Formula & Symmetry & Method & Formation energy [eV/atom] & experimental value \\
\hline
NaLiBaSn & F-43m & r2SCAN & -0.45 & - \\
Cd3Ge5Cl16 & Cm & r2SCAN+rVV10 & -1.08 & - \\
C8H14N4O4 & P-1 & r2SCAN+rVV10 & -0.45 & - \\
Rb2ThPuTe4 & P2/m & r2SCAN+rVV10 & -1.45 & - \\
Zr3Fe4Ge2Si2 & Immm & r2SCAN & -0.58 & - \\
AlNbO4 & C2/m & r2SCAN & -3.08 & - \\
TaCoZn & Cmcm & r2SCAN & -0.12 & - \\
Pd5AgAu6 & Cmmm & r2SCAN & -0.11 & - \\
WMnCo2 & P4/mmm & r2SCAN & 0.00 & - \\
NaFe(PO4)F & Pbcn & r2SCAN+U & -2.39 & - \\
Bi5Sb3 & Cm & r2SCAN+rVV10 & 0.00 & - \\
BaPb5S6 & C2/m & r2SCAN+rVV10 & -0.96 & - \\
MgPd4Cu3 & P4/mmm & r2SCAN & -0.32 & - \\
Rh3Te2 & Ibam & r2SCAN & -0.28 & - \\
Ca8Rh2Ga & Cm & r2SCAN & -0.26 & - \\
BaCuSi4O10 & P4/ncc & r2SCAN+U & -2.91 & - \\
K3NpO4(OH)2·2H2O & P21/c & r2SCAN & -1.77 & - \\
RbAmW2O8 & C2/c & r2SCAN & -2.63 & - \\
SrHgCdF6 & P-31c & r2SCAN & -2.70 & - \\
Ti2VFe5B2 & P4/mbm & r2SCAN & -0.31 & - \\
CsNd2CuSe4 & Cmcm & r2SCAN+rVV10 & -1.76 & - \\
cubic Sr2Si & Fm-3m & r2SCAN & -0.46 & Sr2Si (Pnma): formation enthalpy -119.1 kJ/mol, or -0.4115 eV/atom (powder, 298 K, Knudsen effusion mass spectrometry and weight loss) \\
CeAgSb2 & P4/nmm & r2SCAN+rVV10 & -0.79 & - \\
Ca3LaAu4 & Im-3m & r2SCAN & -0.83 & - \\
BaLaMg2In2 & P-3m1 & r2SCAN & -0.48 & - \\
LaNiSi & P213 & r2SCAN & -0.76 & - \\
LaCuIn2 & I4/mmm & r2SCAN & -0.44 & - \\
Ba3Al & Pnma & r2SCAN & -0.08 & - \\
Tl3U3ZrS8 & R-3m & r2SCAN+rVV10 & -1.42 & - \\
Li2Sr3Zn2P4 & P-3m1 & r2SCAN & -0.99 & - \\
TbPd2Si2 & I4/mmm & r2SCAN & -0.99 & - \\
LaCu3Co4O12 & Im-3 & r2SCAN+U & -1.32 & - \\